Simulation summary

Compound	Symmetry	System	Method	Remark	Result	experiment
SrZn2P2	P-3m1, trigonal	aluminum incorporated on the zinc sublattice (Al_Zn), 1/12 substitution	r²SCAN	-	a 4.094 Å; c-axis lattice parameter 7.084 Å; average nearest-neighbor distance at the 4-coordinate dopant site 2.410 Å; relative variation of the volume per atom 0.258 %	-
Sr2Au3Ga4Sb	C222, orthorhombic	aluminum incorporated on the gallium sublattice (Al_Ga) (site 2 of 3), 1/12 substitution	PBEsol	doubtful: the k-mesh, or the interpolation on it, may be too coarse	a 6.272 Å; cell length b 6.315 Å	-
Pb6S5Se	Pmmm, orthorhombic	arsenic incorporated on the sulfur sublattice (As_S) (site 3 of 3), 1/10 substitution	r²SCAN	-	a 4.224 Å; cell length b 6.010 Å; c-axis lattice parameter 12.78 Å; average nearest-neighbor distance at the 6-coordinate dopant site 2.975 Å; relative variation of the volume per atom -0.357 %	-
Nb2B3	C2/c, monoclinic	gallium incorporated on the boron sublattice (Ga_B) (site 1 of 3), 1/30 substitution	r²SCAN	-	a 3.327 Å; cell length b 19.65 Å; c-axis lattice parameter 3.149 Å; average nearest-neighbor distance at the 3-coordinate dopant site 2.022 Å; relative variation of the volume per atom 2.068 %	-
SrTaF7	P21/m, monoclinic	-	r²SCAN	-	a 4.874 Å; cell length b 7.218 Å; c-axis lattice parameter 6.719 Å	a = 4.875, b = 7.196, c = 6.722 Å (cell quoted from ICSD 417254, on the paper's own axes)
MgZn2SeTe2	P3m1	I substituting for Te (next to 3 Mg and 1 Zn), 1 in 18	r²SCAN	-	a 4.303 Å; c-axis lattice parameter 10.61 Å; average nearest-neighbor distance at the 4-coordinate dopant site 2.913 Å; relative variation of the volume per atom 0.944 %	-
LN-type ZnTiO3	-	magnesium incorporated on the titanium sublattice (Mg_Ti), 25% Mg-doped	r²SCAN	-	a 5.069 Å; c-axis lattice parameter 13.88 Å; average nearest-neighbor distance at the 3-coordinate dopant site 2.044 Å; relative variation of the volume per atom 0.392 %	-
AuAg2	Immm, orthorhombic	copper incorporated on the gold sublattice (Cu_Au), 1/9 substitution	r²SCAN	-	a 2.865 Å; cell length b 4.158 Å; c-axis lattice parameter 8.630 Å; average nearest-neighbor distance at the 12-coordinate dopant site 2.854 Å; relative variation of the volume per atom -1.105 %	-
ScAuGa	P63/mmc	-	r²SCAN	-	a 4.402 Å; c-axis lattice parameter 6.509 Å; mass density 9.476 g/cm3; mean NN distance 2.700 Å; min. internuclear distance 2.542 Å	-
Ca3V2O7	I4/mmm, tetragonal	-	r²SCAN	-	a 3.743 Å; c-axis lattice parameter 19.41 Å; mass density 4.082 g/cm3; mean NN distance 2.014 Å; average distance d_avg from Ca to the 9 nearest atoms 2.592 Å	-
RaAgPoF	P4/nmm, tetragonal	-	HSE06	-	a 4.722 Å; c-axis lattice parameter 9.989 Å; mass density 8.378 g/cm3; mean NN distance 2.875 Å; min. internuclear distance 2.770 Å	-
Sr3Cu9Al2	C2/m, monoclinic	nickel incorporated on the copper sublattice (Ni_Cu) (4-fold site), 1/18 substitution	r²SCAN	-	a 10.78 Å; cell length b 12.61 Å; c-axis lattice parameter 4.109 Å; average nearest-neighbor distance at the 4-coordinate dopant site 2.523 Å; relative variation of the volume per atom -1.200 %	-